Simulation summary

Hg3Zn5S6Se2 (space group P3m1) by Stillinger-Weber (force field) (remark: without LO-TO splitting) → maximum zone-center phonon frequency (no LO-TO splitting) 452 cm⁻¹
MoCo7 (space group P-6m2) by LDA (remark: without LO-TO splitting) → maximum zone-center phonon frequency (no LO-TO splitting) 312 cm⁻¹
Rh2Pt7 (space group P-31m) by SevenNet-0 (machine-learned potential) (remark: without LO-TO splitting) → maximum zone-center phonon frequency (no LO-TO splitting) 175 cm⁻¹
CO2-III (space group Cmce), +1.5% biaxial strain in the (010) plane by HSE06+D3 (remark: without LO-TO splitting) → maximum zone-center phonon frequency (no LO-TO splitting) 2450 cm⁻¹ [experiment: CO2 (alpha-CO2 (cubic), Pa-3): highest zone-centre phonon 2344 cm⁻¹ (film, 65 K, infrared transmission spectroscopy)]
TiZr3S6Se2 (space group R-3m) by PET-OMAD-S (machine-learned potential) (remark: without LO-TO splitting) → maximum zone-center phonon frequency (no LO-TO splitting) 336 cm⁻¹
Lu6Se5 (space group C2/m) by PBEsol (remark: without LO-TO splitting) → maximum zone-center phonon frequency (no LO-TO splitting) 205 cm⁻¹
BaPdAuGa (space group R3m) by SevenNet-0 (machine-learned potential) (remark: without LO-TO splitting) → maximum zone-center phonon frequency (no LO-TO splitting) 148 cm⁻¹
In3S4 (space group C2/m) by HSE06 (remark: without LO-TO splitting) → maximum zone-center phonon frequency (no LO-TO splitting) 293 cm⁻¹